compound & space group & system & functional & remark & result & observed \\
\hline
AgBSi & P6_3/mmc & - & DFT-PBEsol & - & lattice constant a 3.430 Å; lattice constant c 8.097 Å; density 5.907 g/cm³; mean distance to the nearest neighbour 2.264 Å & - \\
ordered Ta0.5Nb0.5N & P-6m2 & shear strain of +3.6% between the [1-100] and [0001] directions & PET-OMAD-S (machine-learned potential) & - & energy relative to the unstrained cell 8.107 meV/atom; shear stress 6.949 GPa & - \\
PtSnS & P213 & +1.12% shear strain between [110] and [001] & DFT-PBEsol & doubtful & hole mass (harmonic mean over directions) 0.345 m_e & - \\
NbMo3N4 & P-6m2 & -0.5% biaxial strain in the (0001) plane & DFT-PBE & - & strain normal to the (0001) plane 0.265 % & - \\
BiS6Sb3 & R3m & - & revPBE+D3 & doubtful: the gap is so narrow that the bands may be inverted & hole mass (harmonic mean over directions) 0.257 m_e & - \\
CoNiSi & F-43m & - & DFT-PBEsol & - & volume 12 Å³ per atom & - \\
titanium(IV) selenide (TiSe2) & Fm-3m & at p = 2 GPa & HSEsol & - & largest spin moment on one atom 0.160 μB & - \\
AlInS3 & R32 & - & DFT (LDA) & - & volume 19 Å³ per atom & - \\
Hf2MoN4Zr & P3m1 & (0001) biaxial strain, ε = +1% & DFT-PBEsol & - & strain normal to the (0001) plane -0.742 % & - \\
vanadium(IV) oxide (VO2) & Pmc2_1 & (001) biaxial strain, ε = +3% & PET-OMat-S (machine-learned potential) & not the ground state & volume 12 Å³ per atom & unstrained VO2 (P21/c): volume 9.84 Å³/atom (diffraction) \\
ordered Cd0.25Hg0.75Se & P-43m & - & PET-MAD-S 1.6 (machine-learned potential) & - & volume 30 Å³ per atom & - \\
ordered Ge0.9Sn0.1 & R3m & - & DFT (LDA) & doubtful & density of states within about 0.2 eV of the Fermi level 0.046 states/eV per atom & - \\